First-principles data

B2 RhZn
functional: optB88-vdW//rev-vdW-DF2
remark: not checked against measurements
ΔE$_f$: -0.38 eV per atom

orthorhombic PtSi
functional: optB88-vdW//rev-vdW-DF2
ΔE$_f$: -0.58 eV per atom
experiment: formation enthalpy -120 kJ/mol (298.15 K)

Pt$_8$Al$_{21}$ intermetallic (space group I4$_1$/a)
functional: optB88-vdW//rev-vdW-DF2
ΔE$_f$: -0.78 eV per atom
experiment: formation enthalpy -2088 kJ/mol (quoted from the de Boer and Pretorius compilations)

CsCl-type RuSi (space group Pm$\bar{3}$m)
functional: rev-vdW-DF2 in VASP
ΔE$_f$: -0.59 eV per atom
experiment: RuSi (phase not stated): formation enthalpy -15.9 kcal/mol (298 K)